According to r²SCAN+rVV10, KCd₃Cl₇·4H₂O [P2₁/m] has an EFG tensor eigenvalue V_zz for K of -1.03 ×10²¹ V/m², a quadrupole asymmetry parameter for potassium of 0.41, an unsigned quadrupole coupling constant (QCC) of K of 1.49 MHz and a highest-frequency K NQR line of 0.768 MHz.

According to r2SCAN meta-GGA, YRu₂BC [Cmcm] has an EFG tensor eigenvalue V_zz for B of 0.56 ×10²¹ V/m², a quadrupole asymmetry parameter for boron of 0.97, an unsigned quadrupole coupling constant (QCC) of B of 0.546 MHz, a highest-frequency B NQR line of 0.313 MHz, an EFG tensor eigenvalue V_zz for C of -1.89 ×10²¹ V/m² and a quadrupole asymmetry parameter for carbon of 0.47.

According to r²SCAN+rVV10, Cs₂BeHfS₄ [Fddd] has an EFG tensor eigenvalue V_zz for Cs of 6.76 ×10²¹ V/m², a quadrupole asymmetry parameter for cesium of 0.82, an unsigned quadrupole coupling constant (QCC) of Cs of 0.561 MHz, a highest-frequency Cs NQR line of 0.112 MHz, an EFG tensor eigenvalue V_zz for Be of -0.066 ×10²¹ V/m² and a quadrupole asymmetry parameter for beryllium of 0.02.

At the r²SCAN+rVV10 level, C7H11NO7 [P21] shows an EFG tensor eigenvalue V_zz for N of 2.79 ×10²¹ V/m², a quadrupole asymmetry parameter for nitrogen of 0.27, an unsigned quadrupole coupling constant (QCC) of N of 1.38 MHz and a highest-frequency N NQR line of 1.13 MHz.

According to r2SCAN meta-GGA, BaIrN [P4₂/mmc] has an EFG tensor eigenvalue V_zz for Ba of -16.3 ×10²¹ V/m², a quadrupole asymmetry parameter for barium of 0.00, an unsigned quadrupole coupling constant (QCC) of Ba of 92.8 MHz, a highest-frequency Ba NQR line of 46.4 MHz, an EFG tensor eigenvalue V_zz for N of -4.60 ×10²¹ V/m² and a quadrupole asymmetry parameter for nitrogen of 0.05.

According to r2SCAN meta-GGA, AgAuIn [P4/nmm] has an EFG tensor eigenvalue V_zz for Ag of -5.97 ×10²¹ V/m², a quadrupole asymmetry parameter for silver of 0.00, an EFG tensor eigenvalue V_zz for In of -9.59 ×10²¹ V/m², a quadrupole asymmetry parameter for indium of 0.00, an unsigned quadrupole coupling constant (QCC) of In of 179 MHz and a highest-frequency In NQR line of 29.8 MHz.

At the r2SCAN meta-GGA level, Ba₂PdAg₃In₄ [P4̄m2] shows an EFG tensor eigenvalue V_zz for Ba of 0.70 ×10²¹ V/m², a quadrupole asymmetry parameter for barium of 0.75, an unsigned quadrupole coupling constant (QCC) of Ba of 3.98 MHz, a highest-frequency Ba NQR line of 2.17 MHz, an EFG tensor eigenvalue V_zz for Pd of 6.27 ×10²¹ V/m² and a quadrupole asymmetry parameter for palladium of 0.00.

At the r2SCAN meta-GGA level, La₂AgZn₆ [Fm3̄m] shows an EFG tensor eigenvalue V_zz for La of 0.00 ×10²¹ V/m², an EFG tensor eigenvalue V_zz for Ag of 0.00 ×10²¹ V/m², an EFG tensor eigenvalue V_zz for Zn of -0.79 ×10²¹ V/m², a quadrupole asymmetry parameter for zinc of 0.00, an unsigned quadrupole coupling constant (QCC) of Zn of 2.35 MHz and a highest-frequency Zn NQR line of 0.704 MHz.

At the r2SCAN meta-GGA level, CaCrO4 [Cmcm] shows an EFG tensor eigenvalue V_zz for Ca of -2.07 ×10²¹ V/m², a quadrupole asymmetry parameter for calcium of 0.89, an unsigned quadrupole coupling constant (QCC) of Ca of 2.04 MHz, a highest-frequency Ca NQR line of 0.400 MHz, an EFG tensor eigenvalue V_zz for Cr of 0.61 ×10²¹ V/m² and a quadrupole asymmetry parameter for chromium of 0.68. In experiments on CaCrO4 (I41/amd), the quadrupole coupling is 0.96 MHz (for Ca, for ⁴³Ca, by solid-state nuclear magnetic resonance, on a powder).

At the r2SCAN meta-GGA level, NaHgRhF₆ [P3̄1c] shows an EFG tensor eigenvalue V_zz for Na of 0.53 ×10²¹ V/m², a quadrupole asymmetry parameter for sodium of 0.00, an unsigned quadrupole coupling constant (QCC) of Na of 1.33 MHz, a highest-frequency Na NQR line of 0.666 MHz, an EFG tensor eigenvalue V_zz for Rh of -1.25 ×10²¹ V/m² and a quadrupole asymmetry parameter for rhodium of 0.00.

According to r²SCAN+rVV10, Y₅InSe₄ [I4/m] has an EFG tensor eigenvalue V_zz for In of 3.24 ×10²¹ V/m², a quadrupole asymmetry parameter for indium of 0.00, an unsigned quadrupole coupling constant (QCC) of In of 60.5 MHz, a highest-frequency In NQR line of 10.1 MHz, an EFG tensor eigenvalue V_zz for Se of -1.73 ×10²¹ V/m² and a quadrupole asymmetry parameter for selenium of 0.74.

According to r2SCAN meta-GGA, Ba₂AgGa₃ [Fmmm] has an EFG tensor eigenvalue V_zz for Ag of 17.9 ×10²¹ V/m² and a quadrupole asymmetry parameter for silver of 0.08.

At the r²SCAN+rVV10 level, BaLuAgSe₃ [Cmcm] shows an EFG tensor eigenvalue V_zz for Lu of 6.19 ×10²¹ V/m², a quadrupole asymmetry parameter for lutetium of 0.08, an unsigned quadrupole coupling constant (QCC) of Lu of 522 MHz and a highest-frequency Lu NQR line of 112 MHz.

At the r2SCAN meta-GGA level, CrGeON [Pmc2₁] shows an EFG tensor eigenvalue V_zz for Cr of 4.70 ×10²¹ V/m², a quadrupole asymmetry parameter for chromium of 0.03, an unsigned quadrupole coupling constant (QCC) of Cr of 17.0 MHz, a highest-frequency Cr NQR line of 8.52 MHz, an EFG tensor eigenvalue V_zz for Ge of -14.2 ×10²¹ V/m² and a quadrupole asymmetry parameter for germanium of 0.04.

At the r2SCAN meta-GGA level, aluminum oxyhydroxide [Pmn2₁] shows an EFG tensor eigenvalue V_zz for Al of 0.84 ×10²¹ V/m², a quadrupole asymmetry parameter for aluminum of 0.80, an unsigned quadrupole coupling constant (QCC) of Al of 2.99 MHz, a highest-frequency Al NQR line of 0.818 MHz, an EFG tensor eigenvalue V_zz for H of 2.06 ×10²¹ V/m² and a quadrupole asymmetry parameter for hydrogen of 0.09.

According to r2SCAN meta-GGA, Ba₄RhIr₂O₁₀ [Cmc2₁] has an EFG tensor eigenvalue V_zz for Rh of 11.2 ×10²¹ V/m² and a quadrupole asymmetry parameter for rhodium of 0.26.

At the r2SCAN meta-GGA level, Sc₂NiIr [P4/mmm] shows an EFG tensor eigenvalue V_zz for Sc of -0.41 ×10²¹ V/m², a quadrupole asymmetry parameter for scandium of 0.00, an unsigned quadrupole coupling constant (QCC) of Sc of 2.16 MHz, a highest-frequency Sc NQR line of 0.462 MHz and an EFG tensor eigenvalue V_zz for Ni of -0.03 ×10²¹ V/m².

According to r²SCAN+U, Rb₂CuCl₂F₂ [I4/mmm] has an EFG tensor eigenvalue V_zz for Rb of 3.70 ×10²¹ V/m², a quadrupole asymmetry parameter for rubidium of 0.00, an unsigned quadrupole coupling constant (QCC) of Rb of 11.9 MHz, a highest-frequency Rb NQR line of 5.97 MHz, an EFG tensor eigenvalue V_zz for Cu of 23.3 ×10²¹ V/m² and a quadrupole asymmetry parameter for copper of 0.00.

According to r2SCAN meta-GGA, RbOs₂O₆ β-pyrochlore has an EFG tensor eigenvalue V_zz for Rb of -2.20 ×10²¹ V/m², a quadrupole asymmetry parameter for rubidium of 0.93, an unsigned quadrupole coupling constant (QCC) of Rb of 7.11 MHz, a highest-frequency Rb NQR line of 4.03 MHz, an EFG tensor eigenvalue V_zz for O of 7.31 ×10²¹ V/m² and a quadrupole asymmetry parameter for oxygen of 0.33.

At the r2SCAN meta-GGA level, Sc₂Rh₆C [Fm3̄m] shows an EFG tensor eigenvalue V_zz for Sc of 0.00 ×10²¹ V/m², an EFG tensor eigenvalue V_zz for Rh of -2.11 ×10²¹ V/m², a quadrupole asymmetry parameter for rhodium of 0.00 and an EFG tensor eigenvalue V_zz for C of 0.00 ×10²¹ V/m².

According to r2SCAN meta-GGA, TlCu₄Se₃ [P4/mmm] has an EFG tensor eigenvalue V_zz for Tl of 1.62 ×10²¹ V/m², a quadrupole asymmetry parameter for thallium of 0.00, an EFG tensor eigenvalue V_zz for Cu of -2.77 ×10²¹ V/m², a quadrupole asymmetry parameter for copper of 0.03, an unsigned quadrupole coupling constant (QCC) of Cu of 14.8 MHz and a highest-frequency Cu NQR line of 7.38 MHz.

According to r2SCAN meta-GGA, Y₈GeAs₄S₃ [R3̄m] has an EFG tensor eigenvalue V_zz for Ge of -0.72 ×10²¹ V/m², a quadrupole asymmetry parameter for germanium of 0.00, an unsigned quadrupole coupling constant (QCC) of Ge of 3.39 MHz, a highest-frequency Ge NQR line of 0.565 MHz, an EFG tensor eigenvalue V_zz for S of 1.34 ×10²¹ V/m² and a quadrupole asymmetry parameter for sulfur of 0.10.

According to r2SCAN meta-GGA, TlBeInF₄ [P2₁/m] has an EFG tensor eigenvalue V_zz for In of -9.72 ×10²¹ V/m², a quadrupole asymmetry parameter for indium of 0.36, an unsigned quadrupole coupling constant (QCC) of In of 181 MHz and a highest-frequency In NQR line of 29.9 MHz.

At the r2SCAN meta-GGA level, TiVMo2 [P4/mmm] shows an EFG tensor eigenvalue V_zz for Ti of 0.18 ×10²¹ V/m², a quadrupole asymmetry parameter for titanium of 0.00, an unsigned quadrupole coupling constant (QCC) of Ti of 1.08 MHz, a highest-frequency Ti NQR line of 0.231 MHz, an EFG tensor eigenvalue V_zz for V of -0.37 ×10²¹ V/m² and a quadrupole asymmetry parameter for vanadium of 0.00.

According to r²SCAN+rVV10, YCuGeTe3 [Pnma] has an EFG tensor eigenvalue V_zz for Ge of 5.54 ×10²¹ V/m², a quadrupole asymmetry parameter for germanium of 0.14, an unsigned quadrupole coupling constant (QCC) of Ge of 26.3 MHz and a highest-frequency Ge NQR line of 4.37 MHz.

At the r2SCAN meta-GGA level, C15 GdFe2 [Fd-3m] shows an EFG tensor eigenvalue V_zz for Gd of 0.00 ×10²¹ V/m², an EFG tensor eigenvalue V_zz for Fe of -6.24 ×10²¹ V/m² and a quadrupole asymmetry parameter for iron of 0.00.

According to r2SCAN meta-GGA, AgGa₆Sn [P1̄] has an EFG tensor eigenvalue V_zz for Ag of -5.40 ×10²¹ V/m², a quadrupole asymmetry parameter for silver of 0.17, an EFG tensor eigenvalue V_zz for Sn of -12.8 ×10²¹ V/m² and a quadrupole asymmetry parameter for tin of 0.19.

According to r²SCAN+rVV10, CsSc2Br6 [C2/m] has an EFG tensor eigenvalue V_zz for Cs of -7.60 ×10²¹ V/m², a quadrupole asymmetry parameter for cesium of 0.18, an unsigned quadrupole coupling constant (QCC) of Cs of 0.631 MHz, a highest-frequency Cs NQR line of 0.135 MHz, an EFG tensor eigenvalue V_zz for Sc of 2.14 ×10²¹ V/m² and a quadrupole asymmetry parameter for scandium of 0.31.

At the r2SCAN meta-GGA level, KHoMo₂O₈ [Pbcn] shows an EFG tensor eigenvalue V_zz for K of 1.43 ×10²¹ V/m², a quadrupole asymmetry parameter for potassium of 0.39, an unsigned quadrupole coupling constant (QCC) of K of 2.09 MHz, a highest-frequency K NQR line of 1.07 MHz, an EFG tensor eigenvalue V_zz for Mo of -8.73 ×10²¹ V/m² and a quadrupole asymmetry parameter for molybdenum of 0.42.

According to r2SCAN meta-GGA, CaBi₂(O₂)(PO₄)₂ [Fdd2] has an EFG tensor eigenvalue V_zz for Ca of -1.91 ×10²¹ V/m², a quadrupole asymmetry parameter for calcium of 0.45, an unsigned quadrupole coupling constant (QCC) of Ca of 1.88 MHz, a highest-frequency Ca NQR line of 0.395 MHz, an EFG tensor eigenvalue V_zz for Bi of -16.9 ×10²¹ V/m² and a quadrupole asymmetry parameter for bismuth of 0.92.

According to r2SCAN meta-GGA, ThNiSiH [P3m1] has an EFG tensor eigenvalue V_zz for Th of 0.08 ×10²¹ V/m², a quadrupole asymmetry parameter for thorium of 0.00, an unsigned quadrupole coupling constant (QCC) of Th of 5.69 MHz, a highest-frequency Th NQR line of 1.71 MHz, an EFG tensor eigenvalue V_zz for Ni of 2.58 ×10²¹ V/m² and a quadrupole asymmetry parameter for nickel of 0.00.

At the r2SCAN meta-GGA level, Hf₄Co₂In₄Sn [P2/m] shows an EFG tensor eigenvalue V_zz for Co of 6.26 ×10²¹ V/m², a quadrupole asymmetry parameter for cobalt of 0.90, an unsigned quadrupole coupling constant (QCC) of Co of 63.5 MHz, a highest-frequency Co NQR line of 12.4 MHz, an EFG tensor eigenvalue V_zz for Sn of -18.7 ×10²¹ V/m² and a quadrupole asymmetry parameter for tin of 0.69.